Calculated properties

We ran PBE on LaSc3N4 [Cmmm] (P-1 order) and found that its E$_f$ is -1.55 eV atom⁻¹.

We ran HSE06@PBE on a two-dimensional (2D) nanosheet of aluminum nitride (AlN) and found that its calculated VBM–CBM gap is 4.13 eV.

We ran PET-OMat-S (machine-learned potential) on orthorhombic TiTaHfAl$_9$ [Fmm2] and found that its E$_f$ is -0.36 eV atom⁻¹.

We ran PBE on cubic RbKCa$_2$F$_6$ [Fm$\bar{3}$m] and found that its E$_f$ is -3.45 eV atom⁻¹.

We ran MACE-MPA-0+D3(BJ) (machine-learned potential) on wurtzite indium(III) antimonide (+1.6% biaxial strain in the (0001) plane) (remark: without LO-TO splitting) and found that its maximum zone-center phonon frequency (no LO-TO splitting) is 178 cm^-1. Experimentally, unstrained InSb (F-43m) has a highest zone-centre phonon of 184.8 cm⁻¹.

We ran PBEsol on cubic RuCoAl$_2$ [Fm$\bar{3}$m] and found that its V/N is 12.3 Å³ per atom.

When simple cubic germanium is calculated with PBE+rVV10L, the compression modulus is 72 GPa. Experimentally, Ge (phase not stated) has a bulk modulus of 76.5 GPa (single crystal, 77.2 K, from single-crystal elastic constants).

When TiZrCu [I4mm] is calculated with WC (remark: doubtful: it includes the strain energy of another functional's geometry), the E$_f$ is -0.13 eV atom⁻¹.

We ran PBEsol+U on Zn2SeTe [P3m1] (remark: doubtful) and found that its static relative permittivity is 10.2.

We ran rev-vdW-DF2 on trigonal Pb$_8$C$_7$Ge [P3m1] (at 4 GPa) and found that its unit-cell edge length a is 3.722 Å, its lattice parameter c is 25.77 Å, its ρ$_{calc}$ is 9.743 g cm⁻³, its mean nearest-neighbour (NN) spacing is 2.306 Å, its d$_{min}$(Ge–first shell) is 2.745 Å and its d$_{max}$ from Ge to its first coordination shell is 2.801 Å.

When rhombohedral ScGaO$_3$ [R32] is calculated with PBE (remark: doubtful), the hole effective mass m$_h$* harmonically averaged over directions is 1.394 mₑ.

When tetragonal Zr$_4$TaC$_5$ [I4/mmm] is calculated with MS2 (remark: doubtful: it includes the strain energy of another functional's geometry), the E$_f$ is -0.87 eV atom⁻¹.

When InGaNAs [Pm] (+1% uniaxial strain along [010]) is calculated with PBE, the density of states within about 0.2 eV of the Fermi energy is 0.096 states/eV per atom.

When HfSi3C4 [P3m1] is calculated with PBEsol (remark: doubtful), the electron effective mass is 0.79 mₑ.

We ran PBE+D3(BJ) on wurtzite AlP [P63mc] and found that its modulus of rigidity (Hill average) is 47.12 GPa, its VRH-averaged elastic modulus E is 119.8 GPa, its single-crystal elastic constant C11 is 156.7 GPa, its single-crystal elastic constant C12 is 59.99 GPa and its single-crystal elastic constant C13 is 43.11 GPa.

When trigonal Ag$_2$H [P$\bar{3}$m1] is calculated with r2SCAN, the min. optical phonon freq. at Γ (imag. as negative) is -165.0 cm^-1.

When CuAu-ordered GaAlN2 [P-4m2] (-1% biaxial strain in the (001) plane) is calculated with MACE-MPA-0+D3(BJ) (machine-learned potential) (remark: without LO-TO splitting), the maximum zone-center phonon frequency (no LO-TO splitting) is 726 cm^-1.

We ran vdW-DF-C09 on LiNbO3 [Pm-3m] and found that its V/N is 12.2 Å³ per atom. As measured, LiNbO3 (R3c) has a volume of 10.63 Å³/atom (293 K, diffraction).

We ran GW (G₀W₀@PBE) on PbFCl-type SrFCl and found that its calculated VBM–CBM gap is 8.60 eV.

We ran r2SCAN on rhombohedral CdSiN$_2$ [R3m] and found that its V/N is 12.2 Å³ per atom.

We ran PBE on tetragonal AuIn [P4/mmm] (started as P4/mmm) and found that its unit-cell edge length a is 3.783 Å, its lattice parameter c is 2.978 Å, its ρ$_{calc}$ is 12.15 g cm⁻³, its mean nearest-neighbour (NN) spacing is 2.978 Å and its closest interatomic contact involving gold is 2.978 Å.

When tetragonal KSrZrNbO$_6$ [P4/nmm] (+0.75% biaxial strain in the (001) plane) is calculated with PBEsol (remark: doubtful), the electron effective mass is 0.43 mₑ.

When hexagonal PbSi$_4$C$_7$ [P$\bar{6}$] is calculated with GFN1-xTB (tight binding), the electron effective mass is 0.21 mₑ.

We ran vdW-DF2 on Zn8S7Se [P3m1] and found that its hole effective mass m$_h$* harmonically averaged over directions is 0.436 mₑ.

We ran PBE on trigonal Ga$_3$As$_2$Sb [P3m1] (remark: doubtful) and found that its single-crystal elastic constant C44 is 31.39 GPa, its Poisson's ratio (Hill) is 0.262, its empirical-model Hv is 4.579 GPa, its polycrystalline longitudinal sound velocity is 4.274 km s⁻¹, its shear sound speed (polycrystalline) is 2.426 km s⁻¹ and its Debye temperature from elastic wave velocities is 271.7 K.

When trigonal B$_3$SbN$_2$As$_2$ [P3m1] is calculated with LDA, the E$_f$ is 0.11 eV atom⁻¹.

When tetragonal Pb$_3$Ti$_2$SiO$_9$ [P4/mmm] (at 10 GPa) is calculated with PBEsol, the volumetric change is -4.540 %.

We ran LDA on tetragonal ZrMn$_4$Al$_8$ [I4/mmm] (remark: doubtful: it includes the strain energy of another functional's geometry) and found that its E$_f$ is -0.35 eV atom⁻¹.

We ran r2SCAN on a two-dimensional (2D) nanosheet of HfSn$_3$Se$_6$S$_2$ (+1.5% biaxial strain in its plane) (remark: doubtful) and found that its hole effective mass m$_h$* harmonically averaged over directions is 0.483 mₑ.

When tetragonal KLaNb$_2$O$_6$ [P4/mmm] is calculated with PBEsol, the E$_f$ is -2.88 eV atom⁻¹.

We ran PBE on trigonal PbCd$_2$S$_2$Se [P3m1] and found that its E$_f$ is -0.52 eV atom⁻¹.

When tetragonal HfSn$_3$Se$_8$ [I$\bar{4}$2m] is calculated with HSE06, the calculated VBM–CBM gap is 0.00 eV.